Computed values

compound  space group  system  theory  remark  result  experimental value
monoclinic SbIn3S4Te2  Cm, No. 8  -1.6% uniaxial deformation along [001]  HSE  -  computed direct gap Eg,dir 2.301 eV  -
orthorhombic CoPtCuAl3  Pmm2, No. 25  -  PBEsol+SOC  -  density of electronic states g(E) within roughly 0.2 eV on either side of the Fermi level 0.872 states/eV per atom; largest single-site spin moment (m_max) 1.356 Bohr magnetons; max. abs. orbital moment on a single atom 0.197 Bohr magnetons  -
SbSeCl  C2  -  DFT-LDA  doubtful: it includes the strain energy of another functional's geometry  relative energy E_rel (reference: P21/m ordering) 81.98 meV/atom  -
tetragonal LaCuNb2O7Cl  P4/mmm, No. 123  -  TPSS  -  density of electronic states g(E) within roughly 0.4 eV on either side of the Fermi level 0.187 states/eV per atom; largest single-site spin moment (m_max) 0.000 Bohr magnetons  -
C8H10Sb2  P21/c  -  TASK  -  computed direct gap Eg,dir 0.251 eV  -
C3H3IO2  Cmce  at 1.5 GPa  SevenNet-0+D3(BJ) (machine-learned potential)  -  volume 11.8 Å3/atom  C3H3IO2 (Cmce) at ambient pressure: volume 13.97 Å³/atom (213 K, diffraction)
orthorhombic Cu2ZnI4  Fmm2, No. 42  -  MACE-MPA-0+D3(BJ) (machine-learned potential)  -  volume 30.1 Å3/atom  -
ScCoC  P42/mmc  spins alternating (110) planes  DFT-LDA  -  density of electronic states g(E) within roughly 0.4 eV on either side of the Fermi level 0.686 states/eV per atom  -
trigonal Cr2FeCo9N3  P-3m1, No. 164  -  SevenNet-l3i5 (machine-learned potential)  -  isotropic shear modulus μ (Hill approximation) 57.71 GPa; VRH Young's modulus 155.6 GPa; elastic tensor component C11 238.9 GPa; elastic tensor component C12 135.1 GPa; elastic tensor component C13 129.5 GPa; elastic tensor component C33 266.9 GPa  -
triclinic C4H5BrClN3  P-1, No. 2  -  rVV10  -  volume 11.8 Å3/atom  volume 11.97 Å³/atom (158 K, diffraction)
tetragonal MgScAl6  P4/mmm, No. 123  -  revTPSS  -  volume 17.2 Å3/atom  -
tetragonal TaAg8  I4/mmm, No. 139  -  GGA-PBEsol  -  elastic tensor component C33 150.7 GPa; elastic tensor component C44 69.31 GPa; νH 0.383; longitudinal acoustic velocity (polycrystalline average) 3.889 km/s; vt (polycrystal) 1.692 km/s; ΘD (elastic) 222.3 K  -
tetragonal WZnAl2  I4/mmm, No. 139  -  MS-PBEl  -  volume 14.7 Å3/atom  -
Ca3SiO5  I4/mcm  -  rigid-ion Morse (force field)  -  isotropic shear modulus μ (Hill approximation) 54.61 GPa; VRH Young's modulus 138.0 GPa; elastic tensor component C11 150.9 GPa; elastic tensor component C12 56.12 GPa; elastic tensor component C13 74.17 GPa; elastic tensor component C33 169.0 GPa  Ca3SiO5 (phase not stated): Young's modulus 135 GPa
cubic PuMg2  Fd-3m, No. 227  -  GGA-PBEsol  -  density of electronic states g(E) within roughly 0.2 eV on either side of the Fermi level 2.042 states/eV per atom; spin polarization near the Fermi level 53.07 %; isotropic shear modulus μ (Hill approximation) 20.89 GPa; VRH Young's modulus 53.01 GPa; elastic tensor component C11 73.54 GPa; elastic tensor component C12 20.63 GPa  -
orthorhombic MoInO4  Cmmm, No. 65  -  r²SCAN  -  volume 12.1 Å3/atom  -
orthorhombic Ti4BC  Imma, No. 74  at 16 GPa  r²SCAN  -  maximum first-shell bond length around titanium 2.124 Å; dilatation ΔV/V -9.656 %  -
monoclinic Cd2ZnWO6  P21/c, No. 14  -  HSE  -  computed band gap 3.96 eV  -
monoclinic ScAgSe2  C2/m, No. 12  -  SevenNet-l3i5+D3(BJ) (machine-learned potential)  -  minimum optical phonon frequency ω_min at the Γ point (imaginary modes negative) 37.12 cm-1  -
ZrSn2SSe5  P3m1  -  r2SCAN+rVV10  -  volume 25.7 Å3/atom  -
tetragonal V2WGe2  P4/mbm, No. 127  -  GGA-PBEsol  -  incompressibility 204 GPa  -
orthorhombic VCo4Ga3  Cmcm, No. 63  at 2.5 GPa  GGA-PBEsol  -  density of electronic states g(E) within roughly 0.4 eV on either side of the Fermi level 0.745 states/eV per atom; spin polarization near the Fermi level 28.94 %; largest single-site spin moment (m_max) 0.540 Bohr magnetons  -
orthorhombic Cr5Fe3  Cmmm, No. 65  -  rVV10  -  net magnetization 0.67 μ_B/atom  -
trigonal Cd2Zn4S3Se3  P3m1, No. 156  -  GGA-PBEsol  -  average electron effective mass 0.10 m_e  -